Simulation summary

MoNb₂Te₆ [#12], (100)-plane biaxial strain: +1%, cell clamped out of plane by r2SCAN+D3(BJ) => computed VBM–CBM gap 0.00 eV
Sn4S2SeTe [R3m] by GGA-PBEsol => computed VBM–CBM gap 0.00 eV
Ni₆VSi [#123], -1.6% strain applied along the [100] axis by GGA-PBEsol => computed VBM–CBM gap 0.00 eV
ReUB₃ [#194], +0.8% strain applied along the [11-20] axis by HSE => computed VBM–CBM gap 0.00 eV
TaNbPd4 [Cmmm] by r2SCAN+SOC => computed VBM–CBM gap 0.00 eV
SnAg₂Se₃ [#36], (001)-plane biaxial strain: -4.5%, cell clamped out of plane by r²SCAN => computed VBM–CBM gap 0.23 eV; vs lab value: unstrained SnAg2Se3 (phase not stated): band gap 0.81 eV (293 K, photoelectric gap, photoconductivity)
ZnSiO₃ ilmenite, +3.6% strain applied along the [0001] axis by SOGGA => computed VBM–CBM gap 3.51 eV
In₅FeY [#123] by rSCAN (remark: not the ground state) => computed VBM–CBM gap 0.00 eV
Ga₂CuTi₆ [#189] by HSE => computed VBM–CBM gap 0.00 eV
TlIBr₆ [#166] by HSE => computed VBM–CBM gap 1.90 eV
Co₆Hf₂B [#225] by SCAN => computed VBM–CBM gap 0.00 eV
Zn₃Pb₂Te₅ [#160], under 3 GPa by GGA-PBEsol => computed VBM–CBM gap 0.18 eV
Al [Fm-3m] by HISS => computed VBM–CBM gap 0.00 eV; vs lab value: band gap 0 eV (a metal, no gap)
rock-salt TlCl [#225], (110) in-plane biaxial strain of -2% by HSE => computed VBM–CBM gap 3.17 eV; vs lab value: unstrained TlCl (Pm-3m): band gap 3.2 eV (single crystal, luminescence excitation spectra)
Al₂CuCoRh₂Ti₂ [#115] by HSE => computed VBM–CBM gap 0.00 eV
Na₂O [#227], (111) in-plane biaxial strain of -1% by HSE => computed VBM–CBM gap 2.29 eV
CaNbNO2 [I4/mcm] by GAM => computed VBM–CBM gap 0.58 eV; vs lab value: CaNbNO2 (alloy, Pnma): band gap 2.0 eV
Ti4Se3S [C2], on the lattice of Zr4Se3S by optB88-vdW => computed VBM–CBM gap 0.00 eV
ordered TiTa₀.₅Nb₀.₅NiAl₅ [#139] by HISS => computed VBM–CBM gap 0.00 eV
BiCuPdSeS [#36] by r²SCAN => computed VBM–CBM gap 0.00 eV
NbMoCu3Al3 [Pmm2] by vdW-DF-C09 => computed VBM–CBM gap 0.00 eV
RuFeP2 [P21/m], +1% biaxial strain in the (001) plane by GGA-PBEsol => computed VBM–CBM gap 0.00 eV
C₂₂H₁₈N₄O₆S₂ [#14], +1% strain applied along the [100] axis by CAM-B3LYP (remark: doubtful: the k-mesh, or the interpolation on it, may be too coarse) => computed VBM–CBM gap 4.49 eV
SnPb₇Se₈ [#225] by evGW@r2SCAN (remark: doubtful: the gap is so narrow that the bands may be crossed or inverted) => computed VBM–CBM gap 0.07 eV
Nb2TaSiGe5 [C2], -2.4% biaxial strain in the (001) plane by r2SCAN+SOC => computed VBM–CBM gap 0.00 eV
SnSc₈P₆ [#148], under 1.5 GPa by GGA-PBEsol => computed VBM–CBM gap 0.00 eV
C₂₈H₁₀F₈Te₄ [#14] by r2SCAN+D3(BJ) => computed VBM–CBM gap 1.40 eV
HfSe₂ [#194] by DFT-LDA => computed VBM–CBM gap 0.00 eV; vs lab value: HfSe2 (CdI2 type, P-3m1): band gap 1.13 eV (indirect, optical absorption)
ordered Ga₀.₆₂₅Al₀.₃₇₅Te₀.₃₇₅Se₀.₆₂₅ [#156], shear strain of +1.2% between the [11-20] and [1-100] directions by HSE06+D3(BJ) => computed VBM–CBM gap 1.15 eV
Ni₂RhRu₇ [#156] by PBEsol+SOC => computed VBM–CBM gap 0.00 eV
Zn₆NbMn [#123] by HSE12s => computed VBM–CBM gap 0.00 eV
Ga₅MgPt₄ [#8], +1% strain applied along the [001] axis by HSE => computed VBM–CBM gap 0.00 eV